iodargyrite (AgI), 4 GPa | PBEsol (remark: without LO-TO splitting) | ω_max(Γ): 152 cm^-1; vs experiment: AgI (P63mc): highest zone-centre phonon = 112 cm⁻¹ (nanostructure, Raman scattering)
O4SiSn (space group Cmmm) | PBEsol | enthalpy of formation: -2.12 eV per atom
AlRu (space group P63/mmc) | PET-OMAD-S (machine-learned potential) | bulk elastic modulus: 177 GPa; vs experiment: AlRu (Pm-3m): bulk modulus = 208 GPa
OZn (space group F-43m) | PET-OMAD-S (machine-learned potential) | bulk elastic modulus: 143 GPa; vs experiment: OZn (wurtzite, P63mc): bulk modulus = 139.4 GPa
marcasite FeS2, under uniaxial strain of +3% in the [001] direction | HSE06 | calculated E_gap: 2.22 eV
TeZn | WC | electron band mass: 0.08 m_0; vs experiment: electron mass = 0.122 m_e (cubic)
B2 AgMg, +0.8% (110) biaxial strain | PBE | DOS within ~0.2 eV of EF: 0.290 states/eV per atom | average Fermi velocity: 12.62 10⁵ m/s | ħω_p (directional average): 8.384 eV | bulk resistivity × MFP, directional mean: 9.329 10⁻¹⁶ Ω m² | average in-plane stress (tensile positive): 0.993 GPa
AsBGaSb (space group R3m), +0.8% (0001) biaxial strain | PBEsol | V/N: 20.5 Å³/atom
alpha-Sn (space group Fd-3m), +1.2% (111) biaxial strain | GFN1-xTB (tight binding) | strain energy per atom: 3.114 meV atom⁻¹ | average in-plane stress (tensile positive): 1.219 GPa
C2NbTa (space group P-6m2) | PBEsol | V/N: 12.9 Å³/atom
delafossite AgInO2 (space group R-3m), (0001) biaxial strain, ε∥ = +1%, ε⊥ = 0 | CHGNet 0.3.0 (machine-learned potential) | strain energy per atom: 1.847 meV atom⁻¹ | average in-plane stress (tensile positive): 1.887 GPa
rock-salt BaS (space group Fm-3m), +1% biaxial strain in the (001) plane | HSE06@PBE | calculated E_gap: 3.02 eV; vs experiment: unstrained BaS (Fm-3m): band gap = 4.0 eV
C2HfSi (space group P3m1) | PBEsol (remark: doubtful) | mh* (harmonic average over directions): 0.976 m_0
BSc3Tl (space group Pm-3m) | LAK | calculated E_gap: 0.00 eV
rocksalt BaSe, under uniaxial strain of -1% in the [110] direction | PET-MAD-S 1.6 (machine-learned potential) | strain energy per atom: 0.586 meV atom⁻¹ | uniaxial stress (tension positive): -0.529 GPa
hexagonal MoP, 8 GPa | PET-OMAD-S (machine-learned potential) (remark: without LO-TO splitting) | ω_max(Γ): 425 cm^-1; vs experiment: MoP (P-6m2) at ambient pressure: highest zone-centre phonon = 409 cm⁻¹ (single crystal, Raman at room temperature)
CaAuAs (space group F-43m) | LDA | DOS within ~0.2 eV of EF: 0.050 states/eV per atom
9R Li, +2.25% shear deformation between [11-20] and [0001] | revPBE | DOS within ~0.2 eV of EF: 0.498 states/eV per atom | average Fermi velocity: 7.797 10⁵ m/s
Mo (space group Im-3m) | optB88-vdW | V/N: 15.9 Å³/atom; vs experiment: volume = 15.59 Å³/atom (diffraction)
B2 ScZn (space group Pm-3m) | PBEsol | V/N: 18.0 Å³/atom; vs experiment: volume = 18.80 Å³/atom (diffraction)
InBAs2 (space group P-4m2) | PBEsol | V/N: 20.1 Å³/atom
SrGaSnH (space group P3m1), on the lattice of SrGaGeH | PBEsol | average nearest-neighbor distance at the 3-coordinate Sn site: 2.543 Å
ScPdSb (space group F-43m), on the lattice of ScNiSb | HSE06 | calculated direct gap Eg,dir: 1.866 eV
AlB2-type B2Y, -1.2% (0001) biaxial strain | r2SCAN | V/N: 11.9 Å³/atom; vs experiment: unstrained B2Y (P6/mmm): volume = 11.98 Å³/atom (diffraction)